Computed values

C2NS2Br3 in P-1; r²SCAN+D4; formation energy from the elements: 0.21 eV atom⁻¹
NiBe in Pm-3m; DFT-r2SCAN; formation energy from the elements: -0.46 eV atom⁻¹
Li₇NH₄ in I4/mmm, tetragonal; DFT-r2SCAN; theoretical density: 1.08 g/cm3; formation energy with respect to competing phases: 107 meV atom⁻¹; cohesive energy Ec: 2.45 eV atom⁻¹
ScMgPt₂ intermetallic in Fm3̄m, cubic; DFT-r2SCAN; cell volume per atom: 16.6 Å^3/atom
wolframite indium orthoniobate; DFT-PBE; bulk modulus B0: 161 GPa [experiment: bulk modulus = 179 GPa (powder, synchrotron X-ray diffraction under pressure)]
Cr₂NiBe₂ intermetallic in I4/mmm, tetragonal; DFT-r2SCAN; net magnetic moment μ: 0.00 μB/atom
titanium hydride Ti₄H₅ in R3̄m, rhombohedral; DFT-r2SCAN; cell volume per atom: 9.1 Å^3/atom
chromium sesquioxide in R3̄c, rhombohedral; DFT-r2SCAN; formation energy from the elements: -2.44 eV atom⁻¹ [experiment: formation enthalpy = -1141 kJ/mol (trigonal)]
cesium lithium chromium oxide Cs₂Li₃CrO₄ in Ibam, orthorhombic; DFT-r2SCAN; cell volume per atom: 15.7 Å^3/atom
KSnCl3 in P213; r²SCAN+rVV10; computed energy band gap: 3.85 eV
YBiO2I2 in P4mm, gap: HSE06, wavelength: 775, thickness: 500; r²SCAN with independent particles and HSE06's gap; high-frequency dielectric constant ε∞ in the independent-particle approximation: 5.72
defect chalcopyrite HgAl₂S₄; r²SCAN+rVV10; cell volume per atom: 22.3 Å^3/atom [experiment: volume = 22.07 Å³/atom (diffraction)]